Bi2Sb4STe8 (P1), In substituting for Bi (next to 2 S and 4 Te), 1 in 4
functional: LDA
remark: doubtful: it includes the strain energy of another functional's geometry
substitution energy E$_{sub}$: 0.0 eV

Ti$_{3}$SiC, (001) thin film, thickness: approx. 12 Å, indexing: ordered cell, substitution: Nb for outermost Ti
functional: GGA-PBEsol
electronic density of states near the Fermi level (within about 0.2 eV): 0.682 states/eV per atom

post-perovskite MgGeO$_{3}$ (Cmcm), C at the O position (4-fold site), sublattice concentration 1/30
functional: HSE
calculated widest DOS gap near the Fermi level E$_{F}$: 2.399 eV
calculated energy gap between occupied and unoccupied states: 2.399 eV
net μ$_{spin}$ per cell: 2 μB
experimental value: undoped MgGeO3 (Pbca): optical gap = 5.68 eV (polycrystal, 295 K, diffuse reflectance)

graphite (C) (P6$_{3}$/mmc), substitutional Co dopant (site 1 of 2), doped with 6.25% cobalt
functional: AK13
reflectivity at 589 nm: 16.44 %
589 nm refractive index: 1.811
Im(ñ) at 589 nm: 0.876
193 nm refractive index: 0.667
Im(ñ) at 193 nm: 0.804

Ba$_{4}$SbBr$_{5}$ (010) (C2/m), thickness t = 9.8 Å
functional: mBEEF
electron affinity (EA): 2.5 eV

Ti$_{2}$InN (11$\bar{2}$0) (R3m), thickness t = 6.1 Å
functional: LDA
WF: 3.6 eV

CsK$_{3}$NiO$_{4}$ (Cm)
functional: PET-OMat-S (machine-learned potential)
B$_{0}$: 19 GPa

ordered Hf$_{0.8}$Zr$_{0.2}$S$_{1.6}$Te$_{0.4}$, neutral S monovacancy (site 2 of 4) in a sheet, 30-atom cell, chemical potentials of the pure elements
functional: r2SCAN+SOC
remark: doubtful: it includes the strain energy of another functional's geometry
formation energy E$_{f}$: 4.0 eV

MgZr$_{2}$N (R3m)
functional: MGGAC
electronic density of states near the Fermi level (within about 0.4 eV): 0.518 states/eV per atom

Ti$_{9}$NbZn$_{2}$ (P4/mmm), Mg at the Ti position (site 2 of 4), sublattice concentration 1/18
functional: r²SCAN
substitution energy E$_{sub}$: 0.6 eV

PtCu8 (I4/mmm)
functional: MEAM (force field)
stiffness matrix element C44: 75.03 GPa
VRH Poisson's ratio: 0.352
isotropic aggregate V$_{P}$: 4.493 km s⁻¹
aggregate shear-wave velocity V$_{S}$: 2.148 km s⁻¹
θ$_{D}$^el: 312.4 K

Ca$_{2}$SnTe$_{3}$ (11$\bar{2}$0) (P$\bar{3}$m1), thickness t = 13.4 Å
functional: r²SCAN
calculated energy gap: 1.4 eV

B2 AlY
functional: GGA-PBEsol
a-axis lattice constant: 3.565 Å
ρ$_{calc}$: 4.249 g/cc
mean NN distance: 3.087 Å
minimum nearest-neighbour distance: 3.087 Å
experimental value: a = 3.754 Å (CsCl type, 298 K); AlY (Cmcm): density = 3.921 g/cm³ (X-ray density)

Ag3AuSn4Sb4 (P-43m)
functional: MACE-MPA-0 (machine-learned potential)
B$_{0}$: 54 GPa

ordered SnGe$_{0.5}$Si$_{1.5}$N$_{4}$ (C2/m), Sb at the Si position (6-fold site), sublattice concentration 1/6
functional: SG4
substitution energy E$_{sub}$: 4.1 eV

Ta$_{2}$WSe$_{4}$Te$_{2}$ (P3m1), neutral B at an interstitial site, 36-atom host supercell
functional: HSE
remark: doubtful: the cells may differ in a second way, such as a distortion that only some of them made, so their differences needn't come from the stated change
electronic density of states near the Fermi level (within about 0.4 eV): 0.352 states/eV per atom

TiNbMoCo (Imm2), (100) surface, 9.6 Å film
functional: r²SCAN
remark: doubtful: it includes the strain energy of another functional's geometry
surface energy γ: 2.6 J/m2

Mg2CdHgTe4 (Amm2), neutral Mg vacancy, 32-atom cell
functional: r²SCAN
remark: doubtful: the moment doesn't fit the electron count, so bands are partly filled on this k-mesh
net μ$_{spin}$ per cell: 1.538 μB
highest spin magnetic moment among all atomic sites: 0.203 μB

ordered PbSe$_{0.4}$Te$_{0.6}$ (100) (Immm), thickness t = 4.4 Å
functional: GGA-PBEsol
remark: doubtful: the cells may differ in a second way, such as a distortion that only some of them made, so their differences needn't come from the stated change
electron affinity (EA): 3.6 eV

Ti2VMo2 (R-3m), Nb substituting for Ti, 1 in 14
functional: r²SCAN
a-axis lattice constant: 4.423 Å
c: 13.66 Å
average bond length at the dopant site (14 nearest neighbors): 2.910 Å
relative change in mean atomic volume: 0.209 %

CdZn$_{6}$S$_{7}$ (C2), neutral Zn monovacancy (site 3 of 3), 28-atom host supercell
functional: r²SCAN
remark: doubtful: the moment doesn't fit the electron count, so bands are partly filled on this k-mesh
net μ$_{spin}$ per cell: 1.355 μB
highest spin magnetic moment among all atomic sites: 0.204 μB

Ti$_{2}$VPd$_{9}$ (P4/mmm), neutral antisite vanadium on the Ti sublattice, 48-atom host supercell
functional: r²SCAN
electronic density of states near the Fermi level (within about 0.4 eV): 0.469 states/eV per atom
spin polarization P close to the Fermi level: 44.79 %
net μ$_{spin}$ per cell: 8.069 μB
highest spin magnetic moment among all atomic sites: 1.933 μB

YWN$_{3}$ (R3c), Se at the N position, sublattice concentration 1/24
functional: r²SCAN
net μ$_{spin}$ per cell: 1 μB
highest spin magnetic moment among all atomic sites: 0.185 μB

Ge3Si3N8 (Cc)
functional: GGA-PBEsol
B$_{0}$: 199 GPa